compound	symmetry	case	theory	result	experimental value
cubic barium strontium arsenide (Ba2Sr2As3)	I213	-	r2SCAN meta-GGA	net magnetic moment μ 0.00 Bohr magnetons per atom	-
rhombohedral titanium cobalt silicide (Ti2Co3Si)	R-3m	-	r2SCAN meta-GGA	net magnetic moment μ 0.00 Bohr magnetons per atom	-
trigonal cesium tantalum telluride (CsTa9Te16)	P-3m1	-	r²SCAN+rVV10	calculated E_gap 0.00 eV	-
KTa2W4N8	Pmm2	-	r2SCAN meta-GGA	modulus of rigidity 79 GPa; elastic modulus 205 GPa	-
rhombohedral Al6MgNb2NiO32V6	R3	-	r²SCAN+rVV10	modulus of rigidity 40 GPa; elastic modulus 100 GPa	-
hexagonal BSZr2	P63/mmc	-	r2SCAN meta-GGA	average volume per atom 16.5 Å³ per atom	-
K2BaGeTe4	P-421c	-	r2SCAN meta-GGA	E_form -1.09 eV per atom	-
tetragonal B4Co4La7LiNaZn4	I4mm	-	r²SCAN+rVV10	flatness of the equilibrium crystal shape 2.48; area fraction of the dominant facet family in the Wulff shape 55 %; surface energy weighted by Wulff facet area fractions 0.85 J m⁻²; formation energy of a 5 nm nanoparticle -0.151 eV per atom; sphericity Ψ of the equilibrium particle shape 0.78	-
monoclinic As4Ge5	C2/m	-	r2SCAN meta-GGA	E_form -0.04 eV per atom	-
monoclinic chromium niobium sulfide (Cr3Nb9S16)	P21	(010) surface	RPBE	energy of carbon adsorption with the revised Perdew–Burke–Ernzerhof (RPBE) functional 1.60 eV	-
trigonal Ba-Rh-Pd compound Ba4RhPd3	P-3m1	(0001) surface	r2SCAN meta-GGA	specific surface energy 0.65 J m⁻²	-
tetragonal AsLi6Sb	I41/amd	H interstitial	the study of a defect (r²SCAN, against HSE06's band edges)	formation energy of the defect with the Fermi level at mid-gap, under growth conditions that favour it 1.41 eV	-
Al7Sb2Te8	P1	-	r²SCAN+rVV10	E_form -0.43 eV per atom	-
monoclinic potassium gallium vanadium oxide (K3GaV2O8)	C2	-	r2SCAN meta-GGA	net magnetic moment μ 0.00 Bohr magnetons per atom	-
rhombohedral ILaO	R-3m	-	r2SCAN meta-GGA	average volume per atom 28.1 Å³ per atom	ILaO (P4/nmm): volume 26.12 Å³/atom (diffraction)
monoclinic copper niobium fluoride (CuNbF8)	P2/c	-	HSE06 hybrid DFT	calculated minimum direct band gap 3.82 eV; calculated electronic band gap E_g with SOC included 3.72 eV	-